Mg5Zn3O8 [P2/m], neutral O vacancy (site 2 of 4), 32-atom cell, from the pure elements by MS0 (remark: doubtful: it includes the strain energy of another functional's geometry) → formation energy E_f 5.44 eV
Pd4AgSn [C2/m], (100) surface, 12.6 Å film by PET-OMAD-S (machine-learned potential) → surface formation energy 1.59 J/m²
AlGe2V8 [No. 12], (110) slab, 7.9 Å film by GGA-PBEsol → average nearest-neighbor distance 2.416 Å, film thickness measured between the outermost atomic centers 6.904 Å, separation of the closest pair of atoms 2.266 Å
IrMnSnTi [No. 216], (110) slab, 8.7 Å film by r²SCAN (remark: doubtful) → calculated band gap 0.00 eV
Ba2CI2N2 [No. 12], (010) slab, 11.9 Å film by HISS → electron affinity χ 1.46 eV
Al2Se4Te [No. 87] by HSE06 → atomic volume 26.9 Å³ per atom
FePtPd2Ni4 [Pmmm], neutral Fe-on-Ni antisite (next to 4 Ni, 4 Pd and 4 Pt), 32-atom cell, from the pure elements by r²SCAN (remark: doubtful: it includes the strain energy of another functional's geometry) → formation energy E_f -0.36 eV
γ2-Mn5Al8 [R3m], W substituting for Mn (next to 7 Al and 5 Mn), 1 in 10 by r²SCAN (remark: doubtful) → DOS within ~0.4 eV of EF 0.527 states/eV per atom, spin polarization ratio near the Fermi energy -28.91 %, total spin magnetic moment of the cell 18.78 μ_B, maximum site-projected spin moment 3.419 μ_B
Cs2PaF7 [C2/c] by HSE06 → atomic volume 19.0 Å³ per atom [experimental value: volume 18.07 Å³/atom (100 K, diffraction)]
Co3NiPd [No. 160], (11-20) slab, 6.4 Å film by HSE06 (remark: doubtful: the run may have ended in a false, metastable or unconverged electronic or spin state) → work function φ 4.26 eV
Co6Fe5Si [No. 71] by GGA-PBEsol → net spin moment 1.88 μ_B/atom
Pb4S2SeTe [P-1], neutral Se vacancy, 32-atom cell, from the pure elements by GGA-PBEsol → formation energy E_f 2.25 eV
Rb3TaSe3Te [Cmc21] by LDA → harmonic average of the effective mass of holes over crystal directions 1.225 mₑ
Al3VZr2 [No. 166], neutral Al on the Zr site, 24-atom cell by HSEsol → DOS within ~0.4 eV of EF 0.532 states/eV per atom
CaZnGe [P-62m], (10-10) surface, 6.0 Å film by HISS → work function φ 3.11 eV
C2Hf2N3Nb3 [No. 12], (100) slab, 4.6 Å film by HSE06 → DOS within ~0.2 eV of EF 0.429 states/eV per atom
AsGa4In2P5 [No. 156] by LDA → elastic stiffness c13 41.18 GPa, elastic stiffness c33 162.1 GPa, elastic stiffness c44 39.77 GPa, Poisson's ratio (Voigt–Reuss–Hill average) 0.262, empirical Vickers hardness estimate 6.770 GPa
N2WZr [No. 187], Bi atom occupying a Zr lattice site, 1 in 8 by vdW-DF2 (remark: doubtful: it includes the strain energy of another functional's geometry) → ΔE_sub 7.90 eV
Co5Ga4Mn [No. 123], (110) slab, 8.0 Å film by BEEF-vdW → DOS within ~0.2 eV of EF 0.872 states/eV per atom, spin polarization ratio near the Fermi energy 14.50 %, maximum site-projected spin moment 3.347 μ_B
AgAuCuIn3 [No. 12], (110) slab, 4.7 Å film by vdW-DF-cx (remark: doubtful) → DOS within ~0.2 eV of EF 0.401 states/eV per atom
InAl3PAs3 [Pmm2], Pb substituting for In, 1 in 4 by r²SCAN → lattice parameter a 4.056 Å, unit cell dimension b 4.058 Å, c-axis lattice parameter 11.58 Å, average distance from the impurity site to the 4 nearest atoms 2.756 Å, relative change in mean atomic volume 1.303 %
Mn2FeGa [F-43m], (110) surface, 4.0 Å film by r²SCAN → net spin moment 2.42 μ_B/atom
Al3Nb4 [No. 65], Sn atom occupying an Al lattice site, 1 in 12 by GGA-PBEsol → DOS within ~0.4 eV of EF 0.821 states/eV per atom
GaSc2Zn [No. 225], (110) slab, 9.3 Å film by WC → calculated band gap 0.00 eV
RuPt2CuAl2 [P-4m2], neutral Ru vacancy, 24-atom cell, from the pure elements by MACE-MPA-0 (machine-learned potential) (remark: doubtful: it relaxed to a cell whose proportions differ from the given one's by over 8%) → formation energy E_f -0.32 eV
Fe2NiPt [P4/mmm] by r²SCAN → atomic volume 12.7 Å³ per atom
AgCu2 [No. 12] by HSE12s → DOS within ~0.4 eV of EF 0.240 states/eV per atom
Ga2Al3BN6 [R3], neutral Al-on-B antisite, 48-atom cell by HSE06 → calculated largest gap near EF 4.925 eV, calculated E_LUMO − E_HOMO 4.925 eV
Fe3ScTi2 [No. 123], (110) slab, 12.5 Å film by GGA-PBEsol → net spin moment 0.23 μ_B/atom
MgLaGa2Al [I-4m2], (100) surface, 10.8 Å film by r²SCAN → surface formation energy 1.11 J/m²
Al3GaInN7Y2 [No. 8] by HSE06 → average nearest-neighbor distance around In (CN = 4) 2.145 Å, average nearest-neighbor distance around Y (CN = 4) 2.219 Å
HfMoN2 [No. 187], (11-20) slab, 7.3 Å film by r²SCAN → work function φ 4.16 eV